compound, symmetry, case, functional, remark, result, measured
W3TaS2Se4Te2, "P3m1, No. 156", P3m1 atomic arrangement with 8% mixed pairs, rev-vdW-DF2, -, ΔHf -0.6 eV/atom, -
Pt-Pd-Cu compound PtPd2Cu, "P4/mmm, No. 123", -, PET-MAD-S 1.6 (machine-learned potential), -, G_VRH 61.60 GPa; Young's modulus (Voigt–Reuss–Hill average) 166.7 GPa; C11 240.0 GPa; C12 159.4 GPa; C13 165.6 GPa; C33 240.8 GPa, -
Au-Ag compound Au3Ag7, "C2/m, No. 12", -, r2SCAN+D3(BJ)-ATM, -, calculated Eg 0.0 eV, -
copper bismuth manganese selenide (Cu2BiMnSe4), "I-42m, No. 121", -, DFT (PBEsol), -, ΔHf -0.2 eV/atom, -
C2H6Hg2O6Te2, "C2/c, No. 15", at p = 6 GPa, r2SCAN+D4, -, calculated lowest direct bandgap 2.143 eV, -
zirconium niobium vanadium nitride (ZrNbVN3), "Imm2, No. 44", -, MACE-MPA-0 (machine-learned potential), -, ΔHf -1.2 eV/atom, -
molybdenum bromide (MoBr4), "C2/m, No. 12", "uniaxial [001] strain of +1.6%, laterally clamped", HSE06 hybrid DFT, -, largest atomic spin magnetic moment 0.963 μ_B, -
PtVMoS6, Cm, at 1 GPa, PBEsol+DMFT, -, maximum PM-phase persistent d-shell moment 0.202 μ_B; highest instantaneous on-site magnetic moment of the d electrons 1.776 μ_B; quasiparticle mass enhancement 1/Z 1.129, -
CoPd2Zn, P4mm, -, DFT (PBEsol), -, orbital magnetic moment of the most magnetic element 0.086 μ_B, -
gamma′-Ni3Al, -, (001) plane strained biaxially by +1%, OFR2, -, density of states within about 0.2 eV of the Fermi energy 0.718 states/eV per atom; mean Fermi speed 2.708 10⁵ m/s; near-EF spin polarization -55.74 %; largest atomic spin magnetic moment 0.292 μ_B, "unstrained Ni3Al (cubic Cu3Au type (L1_2), Pm-3m): ordered moment = 0.075 μB (for Ni, magnetisation)"
potassium gadolinium telluride (KGdTe2), "R-3m, No. 166", -, MACE-MPA-0 (machine-learned potential), -, G_VRH 15.51 GPa; Young's modulus (Voigt–Reuss–Hill average) 39.02 GPa; C11 50.46 GPa; C12 13.54 GPa; C13 17.56 GPa; C33 43.92 GPa, -
HZn2PSe5, P-1, -, r2SCAN meta-GGA, doubtful, reciprocal of the direction-averaged inverse hole effective mass 1.528 m_0, -
Pt2CoPdNi4Si4, Amm2, -, DFT-LDA, doubtful: it includes the strain energy of another functional's geometry, energy relative to the I4mm ordering -6.334 meV per atom, -
thallium strontium zinc sulfide (Tl2SrZn2S4), "C2/m, No. 12", -, PET-MAD-S 1.6 (machine-learned potential), -, ΔHf -1.1 eV/atom, -
La2Pt2CuAuZn4, "P-4m2, No. 115", "uniaxial [110] strain of +2.25%, laterally clamped", PET-OMAD-S (machine-learned potential), doubtful: it relaxed to a cell whose proportions differ from the given one's by over 8%, strain-induced change in total energy 3.027 meV per atom; longitudinal stress in uniaxial tension (+) or compression (−) 2.212 GPa, -
Co-Pd-In compound CoPd4In5, "P4/mmm, No. 123", -, PBEsol+SOC, -, density of states within about 0.2 eV of the Fermi energy 0.404 states/eV per atom; largest atomic spin magnetic moment 0.647 μ_B; magnitude of the largest atomic orbital magnetic moment 0.052 μ_B, -